Relaxed structures from a DFT study of Fe on Ta's site in LiTaO3 (R3c)

They can include metastable forms and reference structures, such as a clean host or a free molecule. Learned potentials proposed many of the starting structures, and made any amorphous part.

A periodic cell (FeLi16O48Ta15, charge +4, net moment 3 μB), relaxed in HSE06 with forces of up to 0.13 eV/Å left:
80
Lattice="5.1374 -8.8982 0 -5.1374 -8.8982 0 -5.1374 -2.9661 -9.201" pbc="T T T"
Li -2.726 -16.408 -9.139
Li -7.657 -16.172 -9.121
Li -5.072 -11.932 -9.124
Ta -2.672 -10.206 -8.659
Ta -5.269 -6.199 -8.699
Ta -5.098 -14.837 -8.484
Ta -7.582 -10.425 -8.535
O -0.405 -12.119 -7.778
O -1.664 -11.895 -7.607
O -6.709 -15.095 -7.452
O -1.554 -15.019 -7.461
O -6.677 -11.704 -7.478
O -4.151 -10.647 -7.521
O -7.096 -8.883 -7.489
O -1.932 -8.916 -7.494
O -4.116 -7.205 -7.52
O -4.093 -16.105 -7.444
O -4.507 -13.344 -7.432
O -4.165 -19.473 -7.227
Li -0.031 -8.831 -6.891
Li -2.625 -13.49 -6.793
Li -7.412 -13.406 -6.766
Li -5.12 -8.923 -6.831
Ta -2.512 -16.349 -6.159
Ta -5.084 -11.835 -6.165
Ta -2.595 -7.437 -6.184
Fe 0.114 -11.769 -5.807
Li -5.107 -14.853 -5.406
O -3.549 -17.605 -5.161
O -3.09 -14.735 -5.216
O -6.163 -13.153 -5.205
O -0.798 -13.022 -5.192
O -3.466 -12.089 -5.166
O -5.735 -10.337 -5.196
O -3.56 -8.748 -5.198
O -0.923 -7.726 -5.213
O -6.031 -7.633 -5.179
O -3.171 -5.869 -5.236
O -3.499 -3.144 -5.205
O -0.625 -10.43 -5.125
Li -5.095 -5.938 -4.561
Li -2.605 -10.405 -4.502
Li -7.634 -10.341 -4.524
Ta -5.102 -8.897 -3.883
Ta -2.635 -13.352 -3.809
Ta 0.028 -8.872 -3.841
Ta -2.524 -4.528 -3.829
O -1.577 -18.07 -2.868
O -1.546 -14.627 -2.924
O 0.959 -13.596 -2.896
O -1.958 -11.826 -2.85
O 1.023 -10.226 -2.911
O -1.588 -9.115 -2.861
O -1.592 -5.866 -2.864
O -1.946 -2.965 -2.927
O -4.234 -13.517 -2.827
O -4.097 -10.17 -2.845
O -4.523 -7.397 -2.847
O 0.747 -7.404 -2.84
Li -2.414 -16.368 -2.46
Li -5.173 -11.763 -2.544
Li 0.002 -11.89 -2.321
Li -2.653 -7.506 -2.299
Ta -0.012 -6.032 -1.722
Ta 0.008 -14.806 -1.559
Ta 2.533 -10.409 -1.58
Ta -2.524 -10.403 -1.534
Li -5.143 -8.923 -0.81
O -1.048 -16.145 -0.631
O -0.629 -13.303 -0.582
O 1.576 -11.729 -0.591
O -0.909 -10.587 -0.555
O 1.956 -8.867 -0.607
O -3.198 -8.847 -0.56
O -0.949 -7.275 -0.567
O 1.592 -6.017 -0.586
O -0.77 -4.548 -0.592
O -0.925 -1.784 -0.628
O -3.585 -11.607 -0.459
O -3.542 -6.204 -0.533

A periodic cell (FeLi16O48Ta15, charge +3), relaxed in HSE06 with forces of up to 0.14 eV/Å left:
80
Lattice="5.1374 -8.8982 0 -5.1374 -8.8982 0 -5.1374 -2.9661 -9.201" pbc="T T T"
Li -2.718 -16.348 -9.132
Li -5.063 -11.931 -9.133
Li -2.526 -7.407 -9.124
Ta -5.245 -6.103 -8.601
Ta -5.15 -14.814 -8.472
Ta -7.64 -10.401 -8.508
Ta -2.519 -10.402 -8.435
O -4.235 -19.512 -7.47
O -4.132 -16.107 -7.495
O -6.767 -15.045 -7.494
O -1.659 -15.049 -7.509
O -4.512 -13.281 -7.519
O -6.724 -11.692 -7.46
O -1.441 -11.579 -7.499
O -4.185 -10.611 -7.493
O -7.126 -8.874 -7.5
O -1.944 -8.811 -7.531
O -4.162 -7.211 -7.491
O -4.636 -4.438 -7.185
Li -2.497 -13.272 -6.963
Li -5.163 -17.665 -6.927
Li -5.142 -8.923 -6.809
Li -2.465 -4.502 -6.788
Ta -2.567 -16.299 -6.172
Ta -5.11 -11.851 -6.186
Fe 0.2 -11.578 -6.23
Ta -2.601 -7.432 -6.193
O -0.31 -13.293 -6.063
O -3.576 -2.954 -5.299
O -3.622 -17.605 -5.211
O -3.133 -14.737 -5.176
O -6.166 -13.139 -5.197
O -3.43 -12.137 -5.218
O -0.592 -10.55 -5.241
O -5.722 -10.337 -5.205
O -3.583 -8.714 -5.205
O -0.941 -7.728 -5.217
O -6.082 -7.646 -5.214
O -3.136 -5.85 -5.218
Li -5.211 -14.867 -4.8
Li -2.514 -19.181 -4.539
Li -2.648 -10.407 -4.534
Li -5.035 -6.024 -4.529
Ta -5.144 -8.893 -3.863
Ta 0.032 -8.837 -3.827
Ta -2.519 -4.513 -3.818
Ta -2.787 -13.355 -3.749
O -1.554 -14.578 -2.985
O 0.921 -13.54 -2.968
O -1.636 -18.024 -2.905
O -1.971 -11.834 -2.934
O -4.125 -10.193 -2.895
O 1.001 -10.201 -2.921
O -1.621 -9.144 -2.929
O -4.522 -7.339 -2.937
O 0.661 -7.345 -2.883
O -1.587 -5.8 -2.871
O -1.958 -2.918 -2.931
O -4.335 -13.496 -2.799
Li -5.216 -11.732 -2.357
Li -2.642 -7.46 -2.36
Li -2.469 -16.328 -2.25
Li -0.024 -11.862 -2.293
Ta -0.006 -14.796 -1.591
Ta -2.575 -10.385 -1.556
Ta 2.538 -10.391 -1.569
Ta 0.012 -6.02 -1.52
O -1.061 -16.093 -0.679
O -0.623 -13.281 -0.622
O 1.552 -11.69 -0.611
O -0.942 -10.59 -0.61
O -3.228 -8.872 -0.576
O 1.968 -8.853 -0.589
O -0.988 -7.319 -0.567
O -3.537 -6.188 -0.583
O 1.603 -6.105 -0.586
O -0.744 -4.49 -0.557
O -0.934 -1.721 -0.593
O -3.61 -11.654 -0.529
Li -0.082 -17.752 -0.114

A periodic cell (FeLi16O48Ta15, charge +3, net moment 4 μB), relaxed in HSE06 with forces of up to 0.29 eV/Å left:
80
Lattice="5.1374 -8.8982 0 -5.1374 -8.8982 0 -5.1374 -2.9661 -9.201" pbc="T T T"
Li -2.735 -16.356 -9.135
Li -5.067 -11.931 -9.134
Li -2.532 -7.415 -9.129
Ta -5.264 -6.193 -8.663
Ta -5.158 -14.823 -8.477
Ta -7.648 -10.377 -8.483
Ta -2.505 -10.389 -8.426
O -4.229 -19.369 -7.475
O -4.129 -16.099 -7.486
O -6.776 -15.033 -7.498
O -1.658 -15.045 -7.538
O -4.529 -13.278 -7.52
O -6.713 -11.667 -7.457
O -1.412 -11.595 -7.466
O -4.16 -10.613 -7.48
O -7.078 -8.846 -7.511
O -1.941 -8.805 -7.528
O -4.161 -7.223 -7.506
O -4.765 -4.467 -7.069
Li -2.591 -13.3 -7.027
Li -5.161 -17.648 -6.903
Li -7.529 -13.367 -6.755
Li -5.128 -8.921 -6.807
Fe 0.186 -11.493 -6.281
Ta -2.543 -16.294 -6.171
Ta -5.1 -11.844 -6.174
Ta -2.593 -7.419 -6.184
O -0.323 -13.375 -5.992
O -3.587 -2.955 -5.355
O -3.587 -17.57 -5.192
O -3.108 -14.718 -5.194
O -6.16 -13.139 -5.197
O -3.435 -12.131 -5.209
O -0.599 -10.42 -5.227
O -5.726 -10.33 -5.204
O -3.574 -8.706 -5.201
O -0.943 -7.678 -5.22
O -6.062 -7.636 -5.206
O -3.164 -5.826 -5.24
Li -5.181 -14.864 -4.847
Li -2.535 -19.204 -4.547
Li -2.609 -10.414 -4.537
Li -5.028 -6.087 -4.467
Ta -5.143 -8.903 -3.863
Ta 0.009 -8.904 -3.877
Ta -2.526 -4.51 -3.822
Ta -2.783 -13.357 -3.739
O -1.559 -14.59 -2.972
O 0.91 -13.544 -2.974
O -1.626 -18.035 -2.894
O -1.972 -11.84 -2.919
O -4.12 -10.197 -2.898
O 1.012 -10.184 -2.894
O -1.627 -9.144 -2.92
O 0.655 -7.367 -2.904
O -4.521 -7.343 -2.933
O -1.6 -5.798 -2.877
O -1.967 -2.919 -2.932
O -4.333 -13.507 -2.799
Li -5.216 -11.74 -2.391
Li -2.471 -16.345 -2.256
Li -0.025 -11.857 -2.31
Li -2.643 -7.463 -2.34
Ta -0.003 -14.795 -1.587
Ta 2.547 -10.397 -1.558
Ta 0.029 -6.093 -1.568
Ta -2.583 -10.38 -1.545
O -1.056 -16.095 -0.67
O -0.626 -13.285 -0.616
O 1.552 -11.695 -0.605
O -0.946 -10.593 -0.608
O -3.231 -8.877 -0.552
O 1.995 -8.868 -0.557
O -0.998 -7.331 -0.578
O -3.527 -6.177 -0.598
O 1.6 -6.135 -0.576
O -0.768 -4.534 -0.601
O -0.922 -1.736 -0.579
O -3.62 -11.661 -0.529
Li -0.078 -17.739 -0.155

A periodic cell (FeLi16O48Ta15, charge +2, net moment 5 μB), relaxed in HSE06 with forces of up to 0.26 eV/Å left:
80
Lattice="5.1374 -8.8982 0 -5.1374 -8.8982 0 -5.1374 -2.9661 -9.201" pbc="T T T"
Li -7.68 -16.284 -9.16
Li -2.602 -16.319 -9.156
Li -5.116 -11.893 -9.155
Ta -5.14 -14.827 -8.488
Ta -7.749 -10.401 -8.454
Ta -2.543 -10.4 -8.472
Ta -5.143 -5.921 -8.48
O -4.272 -19.543 -7.487
O -4.103 -16.1 -7.506
O -6.763 -15.081 -7.513
O -1.609 -15.015 -7.49
O -4.542 -13.288 -7.516
O -6.745 -11.683 -7.469
O -1.488 -11.732 -7.507
O -4.18 -10.624 -7.503
O -7.111 -8.854 -7.503
O -1.913 -8.89 -7.493
O -4.116 -7.21 -7.502
O -4.507 -4.327 -7.516
Li -5.09 -17.719 -6.957
Li -7.676 -13.42 -6.921
Li -2.64 -13.357 -6.934
Li -5.14 -8.905 -6.858
Fe -0.017 -11.915 -6.415
Ta -2.537 -16.319 -6.182
Ta -5.148 -11.842 -6.183
Ta -2.58 -7.45 -6.185
O -0.783 -12.993 -5.307
O -0.677 -10.531 -5.304
O -3.724 -3.13 -5.299
O -3.591 -17.596 -5.207
O -3.108 -14.725 -5.229
O -6.203 -13.145 -5.216
O -3.511 -12.107 -5.205
O -5.771 -10.325 -5.218
O -3.583 -8.734 -5.217
O -0.915 -7.72 -5.228
O -6.054 -7.629 -5.213
O -3.153 -5.892 -5.21
Li -5.121 -14.835 -4.687
Li -2.638 -10.406 -4.55
Li -5.075 -5.962 -4.562
Li 2.562 -10.323 -4.531
Ta -5.14 -8.897 -3.865
Ta -2.654 -13.335 -3.826
Ta 0.047 -8.824 -3.825
Ta -2.516 -4.54 -3.829
O -1.964 -2.929 -2.958
O -1.643 -18.02 -2.918
O -1.548 -14.616 -2.95
O 0.938 -13.564 -2.944
O -4.217 -13.55 -2.866
O -1.933 -11.8 -2.941
O -4.12 -10.2 -2.911
O 1.007 -10.211 -2.938
O -1.611 -9.123 -2.942
O -4.508 -7.357 -2.922
O 0.662 -7.353 -2.87
O -1.551 -5.79 -2.864
Li -2.499 -16.319 -2.276
Li 0.002 -11.869 -2.298
Li -2.605 -7.469 -2.267
Li -0.025 -2.913 -2.281
Ta -0.003 -14.817 -1.584
Ta -2.549 -10.382 -1.58
Ta 2.561 -10.402 -1.582
Ta 0.003 -5.948 -1.473
O -1.027 -16.131 -0.642
O -0.629 -13.29 -0.627
O -3.562 -11.659 -0.584
O 1.565 -11.699 -0.618
O -0.922 -10.587 -0.614
O 1.968 -8.873 -0.591
O -3.173 -8.828 -0.636
O -3.532 -6.154 -0.577
O 1.643 -6.144 -0.553
O -0.629 -4.406 -0.57
O -0.923 -1.723 -0.637
O -0.999 -7.238 -0.546
Li -5.137 -8.9 -0.044

A periodic cell (FeLi16O48Ta15, charge +1, net moment 4 μB), relaxed in HSE06 with forces of up to 0.14 eV/Å left:
80
Lattice="5.1374 -8.8982 0 -5.1374 -8.8982 0 -5.1374 -2.9661 -9.201" pbc="T T T"
Li -2.559 -16.308 -9.17
Li -5.126 -11.89 -9.173
Li -2.565 -7.408 -9.163
Li 0.005 -11.878 -9.117
Ta -5.145 -14.844 -8.479
Ta -7.741 -10.398 -8.461
Ta -2.537 -10.407 -8.46
Ta -5.119 -5.867 -8.446
O -4.232 -19.536 -7.482
O -4.127 -16.124 -7.494
O -6.776 -15.052 -7.517
O -1.631 -15.036 -7.524
O -4.53 -13.3 -7.516
O -6.722 -11.684 -7.484
O -1.507 -11.682 -7.458
O -4.19 -10.615 -7.509
O -7.084 -8.854 -7.517
O -1.942 -8.854 -7.524
O -4.125 -7.212 -7.499
O -4.556 -4.337 -7.506
Li -2.588 -13.347 -6.946
Li -5.128 -8.894 -6.874
Li -0.004 -8.925 -6.867
Li -2.622 -4.465 -6.891
Fe -0.022 -11.757 -6.283
Ta -2.536 -16.32 -6.199
Ta -5.141 -11.856 -6.19
Ta -2.574 -7.433 -6.189
O -0.593 -10.391 -5.365
O -0.801 -13 -5.265
O -3.753 -3.165 -5.271
O -3.562 -17.596 -5.205
O -3.088 -14.725 -5.242
O -6.204 -13.137 -5.212
O -3.489 -12.107 -5.219
O -5.758 -10.336 -5.218
O -3.57 -8.73 -5.218
O -0.924 -7.664 -5.227
O -6.05 -7.639 -5.222
O -3.178 -5.882 -5.217
Li -5.114 -14.854 -4.619
Li -2.551 -10.406 -4.609
Li -5.095 -5.96 -4.606
Li 2.562 -10.342 -4.536
Ta -5.132 -8.909 -3.867
Ta 0.025 -8.88 -3.879
Ta -2.637 -13.335 -3.835
Ta -2.542 -4.529 -3.841
O -1.544 -14.628 -2.951
O -1.628 -9.149 -2.965
O -1.972 -2.924 -2.963
O -1.635 -18.017 -2.916
O -4.221 -13.567 -2.901
O 0.932 -13.57 -2.926
O -1.929 -11.818 -2.926
O -4.127 -10.216 -2.912
O 1.011 -10.208 -2.93
O -4.501 -7.372 -2.916
O 0.624 -7.376 -2.911
O -1.567 -5.781 -2.88
Li -2.55 -16.325 -2.287
Li 0.007 -11.866 -2.297
Li -2.58 -7.471 -2.272
Li -0.028 -2.95 -2.254
Ta -0.001 -14.834 -1.581
Ta -2.559 -10.389 -1.583
Ta 2.567 -10.398 -1.58
Ta 0.001 -5.95 -1.494
O -1.01 -16.141 -0.621
O -0.628 -13.303 -0.624
O -3.565 -11.673 -0.597
O 1.565 -11.696 -0.616
O -0.925 -10.597 -0.621
O 1.964 -8.871 -0.592
O -3.174 -8.84 -0.632
O -1.002 -7.256 -0.573
O -3.518 -6.155 -0.586
O 1.648 -6.161 -0.591
O -0.614 -4.413 -0.604
O -0.928 -1.718 -0.635

A periodic cell (FeLi16O48Ta15, net moment 3 μB), relaxed in HSE06 with forces of up to 0.17 eV/Å left:
80
Lattice="5.1374 -8.8982 0 -5.1374 -8.8982 0 -5.1374 -2.9661 -9.201" pbc="T T T"
Li -5.136 -11.858 -9.177
Li -7.689 -7.418 -9.18
Li -2.57 -7.425 -9.179
Li 0.002 -11.866 -9.035
Ta -5.138 -14.833 -8.476
Ta -7.753 -10.399 -8.455
Ta -2.534 -10.419 -8.455
Ta -5.127 -5.886 -8.453
O -4.201 -19.563 -7.461
O -4.137 -16.136 -7.503
O -6.769 -15.04 -7.51
O -1.634 -15.048 -7.526
O -4.502 -13.306 -7.513
O -6.698 -11.687 -7.518
O -1.503 -11.652 -7.458
O -4.193 -10.605 -7.515
O -7.084 -8.857 -7.517
O -1.94 -8.85 -7.529
O -4.131 -7.227 -7.509
O -4.565 -4.37 -7.461
Li -2.491 -13.313 -6.862
Li -0.009 -8.986 -6.86
Li -5.136 -8.902 -6.886
Li -2.638 -4.406 -6.863
Ta -2.555 -16.32 -6.196
Ta -5.14 -11.86 -6.195
Fe 0.003 -11.866 -6.168
Ta -2.573 -7.431 -6.196
O -0.931 -13.059 -5.278
O -0.569 -10.442 -5.281
O -3.624 -3.174 -5.276
O -3.565 -17.612 -5.21
O -3.138 -14.757 -5.234
O -6.182 -13.144 -5.225
O -3.509 -12.079 -5.211
O -5.764 -10.332 -5.226
O -3.57 -8.728 -5.221
O -0.933 -7.683 -5.229
O -6.063 -7.629 -5.22
O -3.187 -5.894 -5.218
Li -2.54 -10.41 -4.632
Li 2.543 -10.386 -4.628
Li -5.121 -5.905 -4.631
Li 0.004 -5.939 -4.572
Ta -2.577 -13.327 -3.885
Ta -5.138 -8.9 -3.876
Ta 0.02 -8.908 -3.887
Ta -2.587 -4.468 -3.887
O -1.63 -9.137 -2.953
O -1.962 -2.909 -2.958
O -1.635 -18.005 -2.915
O -1.543 -14.636 -2.949
O -4.184 -13.567 -2.924
O 0.933 -13.563 -2.914
O -1.935 -11.816 -2.916
O -4.138 -10.209 -2.907
O 1.006 -10.204 -2.908
O -4.498 -7.372 -2.917
O 0.617 -7.38 -2.93
O -1.568 -5.735 -2.917
Li 0 -11.867 -2.288
Li -2.557 -7.424 -2.281
Li 2.565 -7.408 -2.284
Li -0.012 -2.975 -2.279
Ta -0.004 -14.837 -1.583
Ta -2.565 -10.381 -1.584
Ta 2.575 -10.391 -1.583
Ta 0.001 -5.937 -1.54
O -1.008 -16.138 -0.617
O -0.626 -13.303 -0.622
O -3.564 -11.67 -0.591
O 1.57 -11.691 -0.618
O -0.932 -10.593 -0.616
O 1.959 -8.867 -0.598
O -3.187 -8.847 -0.621
O -1.013 -7.233 -0.611
O -3.521 -6.152 -0.589
O 1.637 -6.161 -0.612
O -0.612 -4.396 -0.619
O -0.928 -1.704 -0.617

A periodic cell (FeLi16O48Ta15, charge -2, net moment 5 μB), relaxed in HSE06 with forces of up to 0.36 eV/Å left:
80
Lattice="5.1374 -8.8982 0 -5.1374 -8.8982 0 -5.1374 -2.9661 -9.201" pbc="T T T"
Li -7.659 -7.416 -9.196
Li -0.007 -11.862 -8.966
Ta -5.139 -14.831 -8.475
Ta -7.734 -10.385 -8.47
Ta -2.556 -10.408 -8.467
Ta -5.117 -5.905 -8.467
O -4.183 -19.485 -7.536
O -4.144 -16.144 -7.51
O -1.636 -15.06 -7.524
O -6.769 -15.032 -7.513
O -4.49 -13.308 -7.518
O -6.689 -11.684 -7.517
O -1.579 -11.677 -7.537
O -4.211 -10.591 -7.518
O -7.066 -8.848 -7.521
O -1.942 -8.844 -7.527
O -4.13 -7.253 -7.517
O -4.503 -4.432 -7.535
Li -5.138 -8.901 -6.906
Li -2.44 -13.312 -6.845
Li -0.03 -9.018 -6.837
Li -2.66 -4.362 -6.827
Ta -2.579 -16.311 -6.183
Ta -5.132 -11.882 -6.186
Ta -2.56 -7.407 -6.183
Fe 0.003 -11.867 -6.15
O -3.55 -17.626 -5.209
O -3.211 -14.801 -5.221
O -6.121 -13.178 -5.218
O -1.053 -13.198 -5.202
O -3.51 -12.057 -5.205
O -5.763 -10.337 -5.22
O -0.623 -10.288 -5.2
O -3.567 -8.725 -5.215
O -6.07 -7.627 -5.215
O -0.938 -7.615 -5.216
O -3.206 -5.904 -5.214
O -3.457 -3.211 -5.199
Li -0.004 -14.783 -4.654
Li -2.596 -1.512 -4.652
Li -2.522 -10.396 -4.646
Li 0.002 -5.933 -4.51
Ta -2.504 -13.342 -3.921
Ta -0.021 -8.957 -3.916
Ta -5.139 -8.898 -3.884
Ta -2.607 -4.4 -3.916
O -1.629 -18.001 -2.911
O -1.56 -14.664 -2.895
O -4.188 -13.575 -2.943
O 0.93 -13.558 -2.902
O -1.933 -11.817 -2.902
O -4.143 -10.207 -2.908
O 1.008 -10.215 -2.899
O -1.644 -9.111 -2.899
O -4.495 -7.379 -2.914
O 0.618 -7.38 -2.941
O -1.562 -5.742 -2.94
O -1.922 -2.915 -2.899
Li 0 -11.868 -2.288
Li -2.527 -7.382 -2.276
Li 2.52 -7.401 -2.265
Li 0.016 -3.014 -2.276
Ta 0.001 -14.847 -1.584
Ta -2.574 -10.373 -1.581
Ta 2.579 -10.379 -1.581
Ta 0.002 -5.934 -1.626
O -0.994 -16.136 -0.607
O -0.621 -13.304 -0.615
O -3.565 -11.699 -0.625
O 1.57 -11.687 -0.609
O -0.936 -10.596 -0.608
O -3.199 -8.862 -0.61
O 1.934 -8.854 -0.628
O -1.013 -7.232 -0.643
O 1.636 -6.162 -0.641
O -3.497 -6.136 -0.621
O -0.614 -4.401 -0.641
O -0.938 -1.692 -0.603
Li -0.013 -8.863 0
Li 2.553 -4.484 -0.001

A periodic cell (FeLi16O48Ta15, charge -3, net moment 4 μB), relaxed in HSE06 with forces of up to 0.11 eV/Å left:
80
Lattice="5.1374 -8.8982 0 -5.1374 -8.8982 0 -5.1374 -2.9661 -9.201" pbc="T T T"
Li -7.647 -7.415 -9.199
Li 0.008 -11.866 -8.932
Ta -5.139 -14.832 -8.475
Ta -7.718 -10.369 -8.484
Ta -2.562 -10.401 -8.471
Ta -5.114 -5.926 -8.48
O -4.174 -19.413 -7.595
O -1.606 -11.694 -7.575
O -4.454 -4.476 -7.583
O -4.146 -16.146 -7.509
O -1.64 -15.06 -7.516
O -6.771 -15.03 -7.512
O -4.489 -13.31 -7.516
O -6.684 -11.681 -7.515
O -4.215 -10.589 -7.515
O -7.051 -8.836 -7.519
O -1.938 -8.843 -7.522
O -4.127 -7.274 -7.518
Li -5.136 -8.903 -6.914
Li -2.4 -13.313 -6.831
Li -0.039 -9.038 -6.82
Li -2.667 -4.34 -6.824
Ta -2.582 -16.31 -6.185
Ta -5.13 -11.887 -6.182
Fe 0.03 -11.85 -6.197
Ta -2.559 -7.407 -6.179
O -3.551 -17.63 -5.209
O -3.239 -14.818 -5.211
O -1.091 -13.271 -5.164
O -6.097 -13.192 -5.212
O -3.511 -12.055 -5.201
O -5.763 -10.337 -5.216
O -0.687 -10.209 -5.168
O -3.569 -8.723 -5.208
O -6.073 -7.628 -5.207
O -0.94 -7.579 -5.208
O -3.215 -5.907 -5.212
O -3.378 -3.212 -5.192
Li -2.602 -1.511 -4.658
Li -0.001 -14.784 -4.649
Li -2.531 -10.399 -4.627
Li 0.002 -5.932 -4.487
Ta -2.485 -13.352 -3.928
Ta -0.04 -8.971 -3.928
Ta -5.142 -8.9 -3.883
Ta -2.61 -4.384 -3.92
O -1.631 -17.997 -2.908
O -1.573 -14.678 -2.864
O -4.215 -13.571 -2.938
O 0.919 -13.554 -2.909
O -1.936 -11.813 -2.897
O -4.149 -10.207 -2.905
O 1.009 -10.221 -2.901
O -1.652 -9.096 -2.866
O -4.495 -7.38 -2.913
O 0.625 -7.367 -2.938
O -1.564 -5.755 -2.944
O -1.913 -2.918 -2.88
Li -0.005 -11.867 -2.314
Li -2.517 -7.373 -2.266
Li 2.503 -7.399 -2.259
Li 0.02 -3.026 -2.269
Ta 0.007 -5.93 -1.654
Ta 0 -14.845 -1.583
Ta -2.571 -10.375 -1.585
Ta 2.577 -10.382 -1.582
O -1.011 -7.238 -0.654
O -0.987 -16.135 -0.603
O -0.622 -13.304 -0.61
O -3.566 -11.716 -0.641
O 1.569 -11.688 -0.604
O -0.935 -10.596 -0.6
O -3.201 -8.867 -0.604
O 1.923 -8.852 -0.638
O 1.637 -6.16 -0.643
O -3.481 -6.121 -0.645
O -0.627 -4.41 -0.647
O -0.943 -1.693 -0.603
Li -0.021 -8.85 -0.009
Li 2.546 -4.492 -0.005

A periodic cell (FeLi16O48Ta15, charge -1, net moment 2 μB), relaxed in HSE06 with forces of up to 0.23 eV/Å left:
80
Lattice="5.1374 -8.8982 0 -5.1374 -8.8982 0 -5.1374 -2.9661 -9.201" pbc="T T T"
Li -5.14 -11.836 -9.19
Li -7.667 -7.424 -9.19
Li -2.585 -7.438 -9.192
Li 0.007 -11.867 -9.023
Ta -5.138 -14.832 -8.469
Ta -7.741 -10.395 -8.465
Ta -2.536 -10.41 -8.462
Ta -5.128 -5.899 -8.465
O -4.182 -19.567 -7.453
O -4.147 -16.145 -7.503
O -1.641 -15.062 -7.537
O -6.772 -15.028 -7.509
O -4.488 -13.309 -7.511
O -6.686 -11.685 -7.527
O -4.189 -10.603 -7.514
O -7.082 -8.856 -7.517
O -1.941 -8.841 -7.537
O -4.131 -7.236 -7.513
O -4.581 -4.392 -7.456
O -1.49 -11.63 -7.44
Li -5.137 -8.902 -6.898
Li -2.658 -4.383 -6.855
Li -2.449 -13.311 -6.847
Li -0.015 -9.007 -6.844
Ta -2.567 -16.314 -6.187
Ta -5.136 -11.872 -6.188
Fe 0.015 -11.866 -6.22
Ta -2.566 -7.419 -6.189
O -3.548 -17.61 -5.201
O -3.167 -14.774 -5.235
O -6.166 -13.154 -5.23
O -0.99 -13.075 -5.227
O -3.518 -12.064 -5.201
O -0.562 -10.379 -5.229
O -5.768 -10.334 -5.228
O -3.568 -8.729 -5.221
O -0.938 -7.652 -5.227
O -6.062 -7.625 -5.221
O -3.201 -5.904 -5.214
O -3.605 -3.213 -5.241
Li -0.001 -14.774 -4.65
Li -2.515 -10.41 -4.634
Li 2.521 -10.407 -4.64
Li 0.008 -5.933 -4.538
Ta -2.503 -13.329 -3.932
Ta -0.02 -8.971 -3.936
Ta -5.139 -8.901 -3.878
Ta -2.616 -4.42 -3.924
O -1.631 -17.998 -2.91
O -1.539 -14.656 -2.932
O -4.16 -13.578 -2.935
O 0.934 -13.566 -2.898
O -1.943 -11.818 -2.891
O -4.145 -10.21 -2.905
O 1.008 -10.201 -2.892
O -1.649 -9.13 -2.931
O -4.493 -7.379 -2.911
O 0.596 -7.392 -2.939
O -1.574 -5.712 -2.932
O -1.951 -2.9 -2.947
Li -0.001 -11.866 -2.293
Li -2.538 -7.396 -2.282
Li 2.529 -7.405 -2.29
Li 0.006 -3.008 -2.289
Ta -0.006 -14.841 -1.583
Ta -2.568 -10.375 -1.582
Ta 2.578 -10.389 -1.584
Ta 0.009 -5.939 -1.613
O -0.998 -16.145 -0.605
O -0.627 -13.304 -0.618
O -3.564 -11.669 -0.586
O 1.571 -11.692 -0.614
O -0.932 -10.59 -0.609
O -3.2 -8.851 -0.61
O 1.964 -8.871 -0.587
O -1.023 -7.221 -0.624
O -3.523 -6.15 -0.585
O 1.636 -6.179 -0.619
O -0.6 -4.397 -0.634
O -0.93 -1.697 -0.609

A periodic cell (FeLi16O48Ta15, charge -1, net moment 4 μB), relaxed in HSE06 with forces of up to 0.16 eV/Å left:
80
Lattice="5.1374 -8.8982 0 -5.1374 -8.8982 0 -5.1374 -2.9661 -9.201" pbc="T T T"
Li -5.139 -11.848 -9.186
Li -7.662 -7.421 -9.188
Li -2.572 -7.442 -9.183
Li 0.022 -11.898 -9.026
Ta -5.138 -14.835 -8.47
Ta -7.74 -10.391 -8.462
Ta -5.114 -5.926 -8.486
Ta -2.525 -10.408 -8.445
O -4.496 -4.438 -7.572
O -4.19 -19.537 -7.478
O -4.142 -16.144 -7.503
O -1.632 -15.064 -7.537
O -6.775 -15.035 -7.516
O -4.498 -13.31 -7.505
O -6.686 -11.681 -7.522
O -4.18 -10.605 -7.506
O -7.074 -8.856 -7.517
O -1.927 -8.849 -7.515
O -4.123 -7.266 -7.527
O -1.489 -11.661 -7.434
Li -5.135 -8.902 -6.89
Li -2.651 -4.39 -6.874
Li -2.451 -13.335 -6.841
Li -0.011 -8.996 -6.822
Ta -2.561 -16.316 -6.19
Ta -5.135 -11.866 -6.184
Fe -0.005 -11.87 -6.182
Ta -2.568 -7.414 -6.185
O -3.628 -3.184 -5.271
O -3.555 -17.602 -5.199
O -3.16 -14.763 -5.239
O -6.188 -13.145 -5.229
O -0.989 -13.124 -5.237
O -3.518 -12.065 -5.197
O -5.767 -10.325 -5.227
O -0.623 -10.267 -5.205
O -3.568 -8.718 -5.211
O -6.06 -7.622 -5.217
O -0.942 -7.589 -5.207
O -3.222 -5.884 -5.229
Li -0.01 -14.787 -4.648
Li -2.528 -10.388 -4.625
Li 2.518 -10.39 -4.639
Li 0.024 -5.923 -4.534
Ta -2.523 -13.325 -3.905
Ta -0.041 -8.953 -3.924
Ta -5.14 -8.897 -3.874
Ta -2.609 -4.467 -3.893
O -1.976 -2.903 -2.97
O -1.634 -17.997 -2.908
O -1.555 -14.654 -2.915
O -4.176 -13.572 -2.945
O 0.917 -13.559 -2.906
O -1.922 -11.804 -2.918
O -4.143 -10.207 -2.91
O 0.999 -10.185 -2.888
O -1.653 -9.102 -2.898
O -4.498 -7.371 -2.911
O 0.612 -7.352 -2.934
O -1.586 -5.727 -2.93
Li 0.001 -11.858 -2.285
Li -2.549 -7.407 -2.264
Li 2.533 -7.412 -2.292
Li -0.004 -3.009 -2.301
Ta -0.006 -14.846 -1.576
Ta -2.569 -10.382 -1.581
Ta 2.573 -10.39 -1.586
Ta 0.035 -5.965 -1.595
O -0.612 -4.413 -0.666
O -0.986 -16.152 -0.592
O -0.625 -13.31 -0.613
O -3.556 -11.713 -0.636
O 1.567 -11.694 -0.614
O -0.932 -10.597 -0.608
O -3.195 -8.859 -0.606
O 1.97 -8.87 -0.577
O -1.01 -7.232 -0.622
O 1.655 -6.179 -0.605
O -3.506 -6.146 -0.604
O -0.932 -1.719 -0.636
